| formula | space group | case | theory | remark | result | lab value |
|---|---|---|---|---|---|---|
| ZnCd₂MgS₂O₂ | Amm2 | (110) slab, slab thickness = 8.7 Å | PBE | - | mean distance to the nearest neighbour 2.091 Å; distance between the film's outermost nuclei 7.814 Å; shortest distance between two atoms 1.866 Å | - |
| IrTi₃Si₄ | Pm | Ge_Si (site 1 of 4), 1 out of 16 | PET-OMat-S (machine-learned potential) | - | substitution energy 0.48 eV | - |
| TiSc₂SiO₇ | Cm | - | PBE+U | - | energy of mixing from Sc2Si2O7 and Sc2Ti2O7 in the C2/m structure 7.013 meV/atom | - |
| InPd₂Sb | P4/mmm | neutral V_Sb, 32-atom cell, chemical potentials of the pure elements | PET-OMat-S (machine-learned potential) | - | formation energy 0.38 eV | - |
| WTaS₃Te | P3m1 | - | SCAN | doubtful: it includes the strain energy of another functional's geometry | formation energy -0.78 eV/atom | - |
| alpha-SnSe | - | - | rev-vdW-DF2 | - | hole mass (harmonic mean over directions) 0.453 m_e | hole mass = 0.15 m_e (orthorhombic, density-of-states) |
| antiperovskite InSc₃C | - | - | PBE | doubtful: the average over energy may be far from the value at the Fermi level itself, and can even change the other way | density of states within about 0.4 eV of the Fermi level 0.312 states/eV per atom | - |
| SnCdAs₂ | R3̄m | (112̄0) slab, slab thickness = 4.0 Å | PET-OMAD-S (machine-learned potential) | - | surface energy 0.39 J/m2 | - |
| Cd8SeSTe6 | Cm | - | Stillinger-Weber (force field) | - | bulk modulus 46 GPa | - |
| BiSbSTe2 | R3m | - | PBE0@PBE | - | calculated smallest direct gap 1.264 eV | - |
| Al2PbGeI2 | P3m1 | - | PBE+D3 | - | calculated band gap 0.00 eV | - |
| La2AlFeO6 | P4/mmm | - | PBE | - | volume 11.2 Å³/atom | - |
| AuK₃Si₃Ge | Pmn2₁ | - | PBEsol | - | hole mass (harmonic mean over directions) 0.474 m_e; energy of mixing from K3AuGe4 and K3AuSi4 in the Pmmn structure 3.052 meV/atom | - |
| BiScLi₂S₄ | C2/m | (010) slab, slab thickness = 3.8 Å | SCAN | - | ionization potential 6.04 eV | - |
| GaAlInSc₂N₅ | Imm2 | - | r2SCAN | - | electron effective mass 0.49 m_e | - |
| NiTiSi₂ | P4/mmm | - | PBE | - | density of states within about 0.4 eV of the Fermi level 0.497 states/eV per atom | - |
| Pb3Se2Te | I4/mmm | (110) surface, 6.2 Å film | PBE0@PBE | - | calculated smallest direct gap 2.079 eV | - |
| Al₃In₃Sc₂N₈ | Cmm2 | neutral In_Sc (site 1 of 2), 32-site supercell | WC | - | calculated widest gap near the Fermi level 1.442 eV; calculated gap between filled and empty levels 1.442 eV | - |
| Zn₃CdS₄ | Amm2 | (010) slab, slab thickness = 9.3 Å | LDA | - | work function 4.80 eV | - |
| O'3-NiNaO₂ | C2/m | (100) slab, slab thickness = 10.0 Å | HSE03 | - | calculated band gap 1.57 eV | - |
| rock-salt AlN | - | - | HSE06@PBE | - | calculated smallest direct gap 7.249 eV | AlN (F-43m): smallest direct gap = 5.93 eV (film, spectroscopic ellipsometry) |
| Sn₃SSeTe | P3m1 | - | HSE06 | - | calculated band gap 0.37 eV | - |
| TiHfCO | R3m | neutral Ti_Hf, 28-atom cell, chemical potentials of the pure elements | PET-OMat-S (machine-learned potential) | - | formation energy -0.04 eV | - |
| Al₂GaP₃ | Imm2 | (010) slab, slab thickness = 17.4 Å | PBEsol | - | electron affinity 4.49 eV | - |